Calculated properties

We ran r2SCAN+rVV10 on Mg3MnSe4 (space group P-43m) and found that its cell volume per atom is 25.8 A^3/atom.

We ran r2SCAN+rVV10 on SiTeS (space group Cc) and found that its cell volume per atom is 27.9 A^3/atom.

When MgCN2 (space group P63/mmc) is calculated with HSE06, the cell volume per atom is 10.9 A^3/atom.

When Mn2FeNi2 (space group I4/mmm) is calculated with r2SCAN, the cell volume per atom is 12.3 A^3/atom.

When L10 TiGa (space group P4/mmm) is calculated with r2SCAN, the cell volume per atom is 15.4 A^3/atom.

When BeSiAs2 (space group P-4m2) is calculated with r2SCAN, the cell volume per atom is 18.9 A^3/atom.

Experimentally, NbNi3 (I4/mmm) has a volume of 12.14 Å³/atom (diffraction). When γ''-NbNi3 (space group I4/mmm) is calculated with r2SCAN, the cell volume per atom is 12.1 A^3/atom.

When BaY2S2F4 (space group I4mm) is calculated with optB86b-vdW, the cell volume per atom is 17.6 A^3/atom.

When Ca3YbS4 (space group Pm-3m) is calculated with r2SCAN, the cell volume per atom is 22.8 A^3/atom.

We ran PBE on BaPd2Te2 (space group I4/mmm) and found that its cell volume per atom is 26.6 A^3/atom.

We ran r2SCAN+rVV10 on RbCu3Cl4 (space group C2) and found that its cell volume per atom is 23.2 A^3/atom.

When Ga2SiHSe2 (space group P-3m1) is calculated with r2SCAN+rVV10, the cell volume per atom is 22.0 A^3/atom.

When Na3TlPt2Se4 (space group P21) is calculated with r2SCAN, the cell volume per atom is 23.8 A^3/atom.

Measurements on YbGa2 (P63/mmc) find a volume of 20.60 Å³/atom (293 K, diffraction). We ran r2SCAN on YbGa2 (space group P6/mmm) and found that its cell volume per atom is 20.4 A^3/atom.

When VAs (space group Cmcm) is calculated with r2SCAN, the cell volume per atom is 16.4 A^3/atom.

We ran r2SCAN on Ca2Y7As6 (space group P-3m1) and found that its cell volume per atom is 28.6 A^3/atom.